DFT results

| Crystal | Space group | System | Method | Remark | Result | measured |
|---|---|---|---|---|---|---|
| PtCr3N | Pm-3m, No. 221 | +2.4% equibiaxial strain in (111) | DFT-PBE | - | net moment 0.4 μB/atom | - |
| R8 germanium | - | +1.6% equibiaxial strain in (0001) | GFN1-xTB (tight binding) | - | volume 23 Å³/atom | unstrained Ge (Fd-3m): volume 22.64 Å³/atom (298 K, diffraction) |
| PtZrS2Se2 | Pm, No. 6 | - | GFN1-xTB (tight binding) | doubtful: it relaxed to a cell whose proportions differ from the given one's by over 8% | volume 20 Å³/atom | - |
| FePd | R-3m, No. 166 | keeping the NiFe lattice | DFT-PBE | doubtful | density of states within about 0.2 eV of the Fermi level 0.694 states/eV per atom; spin polarisation near the Fermi level -36.99 % | - |
| ZnHgSeTe | P3m1, No. 156 | - | DFT-PBEsol | - | computed band gap 0.0 eV | - |
| Nb4CN3 | Cmmm, No. 65 | - | DFT (LDA) | - | volume 11 Å³/atom | - |
| AlScGaInO6 | R3, No. 146 | uniaxial [0001] strain of -3% | MACE-MPA-0 (machine-learned potential) | - | energy relative to the unstrained cell 6.552 meV/atom; uniaxial stress, positive in tension -6.276 GPa | - |
| SnKCsCl6 | F-43m, No. 216 | - | DFT-PBE | - | volume 32 Å³/atom | - |